Calculated properties

1. Bi, (11-20) film, about 14 Å thick: GGA-PBEsol calculated VBM–CBM gap 0.00 eV
2. W$_{2}$MoTe$_{2}$S$_{2}$Se$_{2}$, 2D form: HSE06@PBE calculated VBM–CBM gap 1.84 eV
3. 4H diamond (C) (P63/mmc), (0001) surface, 16.5 Å film, hydrogen-capped: PW91 calculated VBM–CBM gap 2.46 eV [observed: bulk C (phase not stated): band gap 5.4 eV]
4. GeCrTe3, sheet: HSE (remark: doubtful: the step to a band edge, which was taken from another method's bands, may not hold here) calculated VBM–CBM gap 0.84 eV
5. As$_{3}$Sb$_{3}$Se$_{4}$Te$_{5}$, 2D form: vdW-DF-C09 calculated VBM–CBM gap 0.60 eV
6. Ga$_{3}$PAs$_{2}$ (Pmn2$_{1}$, No. 31), (100) face, 7.9 Å film: PBEsol+D3(BJ) calculated VBM–CBM gap 1.06 eV
7. Hg$_{2}$GeO$_{4}$ (Fddd, No. 70): HSE06@PBE calculated VBM–CBM gap 1.95 eV
8. selenium (Pbam, No. 55), (110) face, 10.9 Å film: GGA-PBEsol calculated VBM–CBM gap 0.00 eV [observed: bulk Se (P3121): band gap 1.74 eV]
9. SnGe2S3 (P3m1), (11-20) surface, 3.8 Å film: HSE calculated VBM–CBM gap 1.68 eV
10. Cd$_{8}$Zn$_{4}$Se$_{3}$S$_{5}$Te$_{4}$ (P1, No. 1): HSE06@PBE calculated VBM–CBM gap 1.52 eV
11. ordered Zr$_{0.5}$Ti$_{0.5}$O$_{2}$, thin (100)-oriented layer, about 10 Å thick: GGA-PBE calculated VBM–CBM gap 2.38 eV
12. CuAlHfTiO$_{6}$ (R3, No. 146): GGA-PBE calculated VBM–CBM gap 1.08 eV
13. defect stannite zinc indium selenide (I$\bar{4}$2m, No. 121): HSE06@PBE calculated VBM–CBM gap 1.68 eV [observed: ZnIn2Se4 (I-42m): band gap 1.82 eV (film, 293 K, optical absorption)]
14. Ga$_{2}$AlP$_{3}$ (Imm2, No. 44): HSE06@PBE calculated VBM–CBM gap 2.27 eV
15. ordered Cd$_{0.5}$Hg$_{0.5}$Se$_{0.5}$Te$_{0.5}$ (R3m, No. 160), (11$\bar{2}$0) face, 8.9 Å film: AM05 calculated VBM–CBM gap 1.07 eV
16. wurtzite ZnSe (P63mc): GLLB-SC calculated VBM–CBM gap 2.16 eV [observed: band gap 2.79 eV (single crystal, 295 K, photoconductivity maximum)]